Calculated properties

LaLiCdAs₂ (space group P3m1) was studied in r²SCAN0, where its cell volume per atom equals 23.8 A^3/atom.
ZrAu₂ (space group Cmmm) was studied in BEEF-vdW, where its formation energy equals -0.46 eV per atom.
Pd₇PbP₂ (space group I4/mmm) (+1.2% biaxial strain in the (001) plane) was studied in DFT-PBEsol, where its cell volume per atom equals 15.7 A^3/atom.
Within SevenNet-0 (machine-learned potential), Mg3SnZn3O7 (space group R3m) is found to have a wavenumber of the lowest-lying optical phonon at the Brillouin zone centre (negative if imaginary) of 16.34 cm⁻¹.
GdOH (space group R-3m) (on the lattice of AcOH) was studied in DFT-PBEsol, where its C11 equals 60.28 GPa, its C12 equals 1.15 GPa, its C13 equals -17.82 GPa, its C33 equals -70.05 GPa, its C44 equals 29.87 GPa and its largest local magnetic moment (spin contribution) equals 6.781 Bohr magnetons.
Within DD-r²SCANH, C₂₄H₁₀F₂₄N₁₀Co₂ (space group P-1) is found to have a calculated band-gap energy of 6.43 eV.
Within DFT-PBEsol, IrFeBi₂O₈ (space group Cmmm) (remark: doubtful) is found to have a formation energy of -0.98 eV per atom.
Ba₅B₃O₉F (space group Cm) was studied in mBJ, where its calculated min. direct gap equals 6.006 eV. As measured, Ba5B3O9F (orthorhombic, Sr5(BO3)3F type, Pnma) has an optical gap of 5.42 eV (single crystal, 80 K, optical absorption).
ScAgSe₂ (space group P-3m1) (+1.5% biaxial strain in the (10-10) plane) was studied in mBEEF, where its calculated band-gap energy equals 1.04 eV.
Al2SeS (space group P21/m) (on the lattice of Ga2SeS) was studied in r²SCANh, where its calculated min. direct gap equals 2.742 eV.
Within SCAN0, Ba₂SH₂ (space group I4/mmm) is found to have a strong-absorption onset (α = 10 μm⁻¹) of 4.917 eV, a power reflection coefficient at 589 nm of 11.78 %, a 589 nm refractive index of 2.045, an extinction coefficient at 589 nm of 0.000, a 193 nm refractive index of 2.676 and an extinction coefficient at 193 nm of 0.762.
YZrCo2 (space group P4/mmm) was studied in rev-vdW-DF2+U, where its calculated band-gap energy equals 0.00 eV.
Within DFT-PBEsol, Mg₂Hg₂S₃Se (space group C2/m) is found to have a D_calc of 6.599 g/cm3, a mean nearest-neighbour distance of 2.662 angstrom, a unit-cell edge length a of 6.585 angstrom, a lattice parameter b of 3.789 angstrom, a unit cell dimension c of 12.78 angstrom and a β (conventional cell) of 99.33 °.
Ga2Te5 (space group Cmc21) was studied in GW (G0W0 from r²SCAN), where its calculated min. direct gap equals 1.518 eV. Experimentally, Ga2Te5 (I4/m) has a smallest direct gap of 1.36 eV (film, optical absorption corrected for scattering).
La₂Au₃AlSn₄ (space group P-4m2) was studied in DFT-r2SCAN, where its electronic DOS in a window of about ±0.2 eV centered on the Fermi energy equals 0.261 states/eV per atom.
FePSe4 (space group C2/m) was studied in r²SCAN+rVV10, where its magnetization M equals 0.17 μB per atom.